According to PBEsol, SnTi3 (space group Pm-3m, No. 221) (+1.5% strain along [001], no Poisson relaxation) has a mean density of states in a window of roughly ±0.2 eV centred on E_F of 1.380 states/eV per atom, a Fermi velocity averaged over the Fermi surface of 1.902 10⁵ m/s, a strain energy of 0.819 meV/atom and an axial stress under uniaxial loading (tensile positive) of 1.969 GPa.
At the optB88-vdW level, ordered Zr0.5Ti0.5Te2 (space group P-3m1, No. 164) shows a mean density of states in a window of roughly ±0.2 eV centred on E_F of 0.409 states/eV per atom.
According to AM05, MoN2Ru (space group P3m1, No. 156) has a mean density of states in a window of roughly ±0.2 eV centred on E_F of 0.660 states/eV per atom.
At the PBEsol level, YCd3 (space group Fm-3m) (at 3 GPa) shows a mean density of states in a window of roughly ±0.2 eV centred on E_F of 0.307 states/eV per atom and a Fermi velocity averaged over the Fermi surface of 8.588 10⁵ m/s.
According to r²SCAN, Al2CuRh (space group P4/mmm, No. 123) (+2% equibiaxial strain in (001)) has a mean density of states in a window of roughly ±0.2 eV centred on E_F of 0.325 states/eV per atom, a Fermi velocity averaged over the Fermi surface of 6.529 10⁵ m/s, a strain energy of 6.488 meV/atom and an avg. in-plane stress (+ = tension) of 4.010 GPa.
According to PBE, In2LiPt (space group Fm-3m, No. 225) has a mean density of states in a window of roughly ±0.2 eV centred on E_F of 0.251 states/eV per atom, a Fermi velocity averaged over the Fermi surface of 10.68 10⁵ m/s, a polycrystalline shear modulus in the Voigt-Reuss-Hill approximation of 29.71 GPa, an isotropic Young's modulus in the Voigt–Reuss–Hill (VRH) scheme of 79.66 GPa, an elastic modulus C11 of 100.7 GPa and an elastic modulus C12 of 74.63 GPa.
At the PBE level, rock-salt silicon carbide (space group Fm-3m, No. 225) shows a mean density of states in a window of roughly ±0.2 eV centred on E_F of 0.148 states/eV per atom, a relative total energy (R3m phase taken as zero) of 738.9 meV/atom and a Fermi velocity averaged over the Fermi surface of 5.056 10⁵ m/s.
At the r²SCAN level, C2NiY (space group Amm2, No. 38) (-2% equibiaxial strain in (001)) shows a mean density of states in a window of roughly ±0.2 eV centred on E_F of 0.309 states/eV per atom, a Fermi velocity averaged over the Fermi surface of 3.671 10⁵ m/s, a strain energy of 9.462 meV/atom and an avg. in-plane stress (+ = tension) of -6.360 GPa.
At the WC level, CoNi3 (space group I4/mmm) (+2% uniaxial strain along [001]) shows a mean density of states in a window of roughly ±0.2 eV centred on E_F of 1.266 states/eV per atom, a Fermi velocity averaged over the Fermi surface of 2.647 10⁵ m/s, a spin polarization P close to the Fermi level of -74.48 % and a maximum local spin moment of 1.684 μB. As measured, unstrained CoNi3 (alloy, Fm-3m) has an ordered moment of 1.9 μB (for Co, neutron diffuse scattering).
According to PBE, HfTiN2 (space group P4/mmm) (at 6 GPa) has a mean density of states in a window of roughly ±0.2 eV centred on E_F of 0.404 states/eV per atom and a Fermi velocity averaged over the Fermi surface of 7.454 10⁵ m/s.
According to PBEsol, PtPdSi2 (space group Pmn21) (-0.5% uniaxial strain along [100]) has a mean density of states in a window of roughly ±0.2 eV centred on E_F of 0.259 states/eV per atom, a strain energy of 0.190 meV/atom and an axial stress under uniaxial loading (tensile positive) of -0.584 GPa.
At the rev-vdW-DF2 level, PbS2Zn (space group P4mm, No. 99) (pressurized to 3 GPa) (remark: doubtful) shows a mean density of states in a window of roughly ±0.2 eV centred on E_F of 0.139 states/eV per atom.